Crystal & Symmetry & Case & measured & Functional & Remark & Result \\
\hline
SnTiSrPbO$_{6}$ & P4/mmm & in the PbSrHfSnO$_{6}$ lattice & - & DFT-PBEsol & - & mean nearest-neighbor separation 2.186 Å; avg. NN distance at the Ti site (6 neighbors) 2.018 Å \\
Zn$_{3}$BeS$_{3}$Se & P3m1 & - & - & DFT-PBEsol & - & harmonic mean of the directional hole effective masses 0.432 m0; polycrystalline shear modulus in the Voigt-Reuss-Hill approximation 35.92 GPa; E$_{VRH}$ 93.37 GPa; elastic stiffness coefficient c$_{11}$ 124.0 GPa; elastic stiffness coefficient c$_{12}$ 56.05 GPa \\
D022 TiAl3 & I4/mmm & - & - & DFT-PBE & - & V/N 16 Å³/atom \\
InBi$_{2}$ScO$_{6}$ & R$\bar{3}$ & - & - & DFT-PBEsol & doubtful & harmonic mean of the directional hole effective masses 3.002 m0 \\
MgS & P6$_{3}$mc & -1% axial strain in the [1$\bar{1}$00] direction & - & DFT-PBE & - & total energy per atom referenced to zero strain 0.398 meV per atom; uniaxial stress (+ tensile, − compressive) -0.551 GPa \\
F3 H1 Hg1 Mg1 & Cmcm & - & - & optB88-vdW & - & V/N 13 Å³/atom \\
CdGeO$_{2}$ & P4/nmm & in the CdSnO$_{2}$ lattice & - & rev-vdW-DF2 & - & average electron effective mass 0.62 m0 \\
Nb$_{2}$W$_{2}$Se$_{7}$Te & Pm & - & - & SCAN & doubtful: it includes the strain energy of another functional's geometry & formation energy -0.6 eV/atom \\
wurtzite GaN & - & - & volume 11.52 Å³/atom (diffraction) & DFT-PBEsol & - & V/N 11 Å³/atom \\
Ni$_{5}$CoO$_{6}$ & P$\bar{3}$m1 & +2.4% (0001) biaxial strain & - & DFT-PBEsol & - & out-of-plane strain ε$_{⊥}$ for the (0001) orientation -3.079 % \\
WTeS$_{6}$ & P4/mmm & - & - & PET-MAD-S 1.6 (machine-learned potential) & - & formation energy 0.4 eV/atom \\
SnSi$_{3}$O$_{8}$ & C2/m & +2% (010) biaxial strain & - & PET-OMat-S (machine-learned potential) & - & total energy per atom referenced to zero strain 8.286 meV per atom; mean in-plane normal stress in the tension-positive convention 6.856 GPa \\
Cd$_{2}$SSe & R$\bar{3}$m & - & - & DFT (LDA) & doubtful & density of states within about 0.2 eV of the Fermi energy 0.167 states/eV per atom \\
InBAsSb & R3m & - & - & PET-MAD-S 1.6 (machine-learned potential) & doubtful: it relaxed to a cell whose proportions differ from the given one's by over 8%; without LO-TO splitting & highest phonon wavenumber at q = 0 (without LO–TO splitting) 643 cm^-1 \\
Ga4PAsSb2 & Cm & -3% biaxial strain in the (001) plane & - & DFT-PBE & - & V/N 25 Å³/atom \\
PdCdLi$_{2}$ & Fm$\bar{3}$m & in the Li$_{2}$CdPb lattice & - & PET-OMat-S (machine-learned potential) & without LO-TO splitting & highest phonon wavenumber at q = 0 (without LO–TO splitting) 257 cm^-1 \\